First-principles data

According to DFT-r2SCAN, the (100) surface of Nb2S5 (C2) (11.7 Å film) has a calculated band gap of 0.79 eV.

At the HSE06@PBE level, InGaAl2O6 (R3) shows a calculated band gap of 4.77 eV.

At the HSE06@PBE level, a two-dimensional (2D) nanosheet of W$_2$SSe$_3$ (#31) (1-layer) shows a calculated band gap of 2.17 eV.

Experimentally, bulk SrSi2 (P4332) has a band gap of 0.04 eV (polycrystal, electrical transport). At the r2SCAN+D3(BJ) level, the (11-20) surface of SrSi2 (R-3m) (5.8 Å film) shows a calculated band gap of 0.19 eV.

At the HSE06@PBE level, the (110) surface plane of K$_2$ClBr (#123) (6.6 Å thick layer) shows a calculated band gap of 5.74 eV.

According to HSE06+D3(BJ)-ATM, the (001) surface plane of W$_2$MoSi$_6$ (#21) (6.6 Å thick layer) has a calculated band gap of 0.00 eV.

According to HSE03, a two-dimensional (2D) nanosheet of SnZnSe$_2$ (#160) (1-layer) has a calculated band gap of 1.76 eV.

According to HSE06@PBE, As$_3$PNb$_4$O$_{16}$ (#1) has a calculated band gap of 3.91 eV.

At the DFT-PBEsol level, the (10$\bar{1}$0) surface plane of LuY (#166) (5.0 Å thick layer) shows a calculated band gap of 0.00 eV.

Measurements on GaTe0.5Se0.5 (alloy, monoclinic, C2/m) find a band gap of 1.8 eV (nanostructure, photoluminescence). According to HSE06@PBE, a two-dimensional (2D) nanosheet of Ga$_2$TeSe (#160) (4 ML) has a calculated band gap of 1.02 eV.

According to HSE06@PBE, Ga$_6$P$_3$Sb$_2$As (#5) has a calculated band gap of 1.06 eV.

At the DFT-PBE level, the (11$\bar{2}$0) surface plane of AuInSeTe (#160) (6.8 Å thick layer) shows a calculated band gap of 0.30 eV.

According to vdW-DF-cx, LaPd$_2$AsP (#107) has a calculated band gap of 0.00 eV.

At the DFT-PBEsol level, the (100) surface plane of tricopper silicide (Cu$_3$Si) (#139) (5.4 Å thick layer) shows a calculated band gap of 0.00 eV.

In the lab, bulk SiO2 (quartz, P3121) shows a band gap of 9.0 eV (approximate). According to PBEsol+D3, the (0001) surface plane of α-quartz silicon(IV) oxide (5.4 Å thick layer) has a calculated band gap of 3.54 eV.

In experiments on bulk Co (A1, Fm-3m), the band gap is 0 eV (metallic, no gap). According to DFT-PBEsol, the (111) surface of Co (Fm-3m) (18.3 Å film) has a calculated band gap of 0.00 eV.

At the PBE+D3(BJ) level, AlBN$_2$ (#8) shows a calculated band gap of 4.35 eV.

Experimentally, bulk InSb (F-43m) has a band gap of 0.17 eV (298 K, direct). At the DFT-r2SCAN level, the (10$\bar{1}$0) surface plane of wurtzite indium monoantimonide (#186) (11.9 Å thick layer) shows a calculated band gap of 0.83 eV.

According to r2SCAN+D4, the (100) surface plane of Al$_2$BN$_3$ (#36) (13.4 Å thick layer) has a calculated band gap of 3.34 eV.

At the HSEsol level, MgSc2N2F2 (F-43m) shows a calculated band gap of 3.22 eV.

Experimentally, BaZrO3 (Pm-3m) has a band gap of 5.3 eV (cubic perovskite). According to SCAN, cubic BaZrO3 (Pm-3m) has a calculated band gap of 3.75 eV.

In experiments on bulk InN (wurtzite, P63mc), the band gap is 0.7 eV (298 K, approximate). At the DFT-PBEsol level, the (110) surface plane of rock-salt indium mononitride (#225) (8.2 Å thick layer) shows a calculated band gap of 0.00 eV.

In experiments on bulk MgSiP2 (chalcopyrite, I-42d), the band gap is 2.03 eV. At the HSE06@PBE level, the (110) surface plane of chalcopyrite magnesium silicon diphosphide (16.2 Å thick layer) shows a calculated band gap of 1.91 eV.

According to DFT-PBEsol, the (001) surface plane of PdSn$_4$ (#68) (9.8 Å thick layer) has a calculated band gap of 0.00 eV.